Simulation summary

Q: What does PBEsol give for a Pd(Au) center (next to 2 In, 2 Sb and 2 Sn) in Au4InSnSb2 [I4/mmm, no. 139] (substitution level 1/16) (remark: doubtful)?
A: The electronic DOS in a window of about ±0.4 eV centered on the Fermi energy is 0.476 states/eV per atom.

Q: What does r2SCAN give for a neutral Ti vacancy (site 3 of 3) in Ti5Ru2C3 [R-3m] (40-atom cell)?
A: The average outward movement of the atoms coordinating the defect site is 0.071 angstrom and the largest host-atom relaxation distance is 0.203 angstrom.

Q: What does HSE06 give for an isolated sheet of NbCo2Te3 [P21/m, no. 11] (1 monolayer)?
A: The electronic DOS in a window of about ±0.2 eV centered on the Fermi energy is 0.109 states/eV per atom and the largest on-site spin moment is 1.964 μB.

Task: estimate the PBEsol result for a (110)-oriented surface of MnFe2Ge [F-43m, no. 216] (t_film = 4.0 Å).
Answer: E_vac − EF 4.69 eV

Q: What does AM05 give for a Ca(i)[0] center in Ca6VO8 [I4/mmm, no. 139] (30-atom simulation cell)?
A: The spin polarization near the Fermi level is 99.40 %, the net spin magnetization integrated over the cell is 4 μB and the largest on-site spin moment is 1.853 μB.

Q: What does DD-RSH-CAM give for post-perovskite magnesium metagermanate [Cmcm, no. 63]?
A: The calculated energy band gap is 6.40 eV.
As measured, MgGeO3 (Pbca) has an optical gap of 5.68 eV (polycrystal, 295 K, diffuse reflectance).

Q: What does PET-OMat-S (machine-learned potential) give for TaNb3C2N2 [P-6m2]?
A: The volume is 11.1 Å3/atom.

Task: estimate the r²SCAN+SOC result for a (11-20)-oriented surface of Ti2TaMo3 [P3m1, no. 156] (t_film = 4.5 Å).
Answer: E_vac − EF 4.57 eV

Task: estimate the r2SCAN result for InCr4CoSe8 [F-43m, no. 216].
Answer: electronic DOS in a window of about ±0.4 eV centered on the Fermi energy 0.285 states/eV per atom, spin polarization near the Fermi level 88.79 % and largest on-site spin moment 3.164 μB

Task: estimate the MS-PBEl result for Pd4Cd5 [I4/mmm, no. 139] (remark: doubtful: it includes the strain energy of another functional's geometry).
Answer: formation energy -0.29 eV/atom

Task: estimate the HISS result for a (11-20)-oriented surface of HgZn4SeTe4 [R3m, no. 160] (t_film = 8.6 Å).
Answer: calculated min. direct gap 2.496 eV

Task: estimate the AM05 result for a V(Zn)[0] center (site 8 of 8) in ordered ZnS0.375Te0.625 [Pm, no. 6] (32-atom simulation cell).
Answer: calculated maximum bandgap in the neighbourhood of the Fermi energy 0.568 eV and calculated occupied-unoccupied gap 0.000 eV

Task: estimate the r²SCAN+rVV10 result for a Cr(Sc) center in MgScInS4 [Imma, no. 74] (substitution level 1/4).
Answer: net spin magnetization integrated over the cell 3 μB and largest on-site spin moment 3.009 μB

Task: estimate the PBEsol result for a Ca(La)[0] center in CaLaPt4 [F-43m, no. 216] (24-atom simulation cell).
Answer: electronic DOS in a window of about ±0.4 eV centered on the Fermi energy 0.603 states/eV per atom

Q: What does PBEsol give for Rb9BaCu2Sb4 [Cm, no. 8] (close dopant pair) (remark: doubtful: the moment doesn't fit the electron count, so bands are partly filled on this k-mesh)?
A: The net spin magnetization integrated over the cell is 1.028 μB and the largest on-site spin moment is 0.138 μB.

Q: What does r2SCAN give for a V(Rb)[0] center in RbMgBO3 [P213, no. 198] (24-atom simulation cell)?
A: The reflectance at 589 nm is 3.103 %, the index of refraction n for 589 nm light is 1.426, the extinction coefficient κ (λ = 589 nm) is 0.032, the index of refraction n for 193 nm light is 1.754 and the extinction coefficient κ (λ = 193 nm) is 0.041.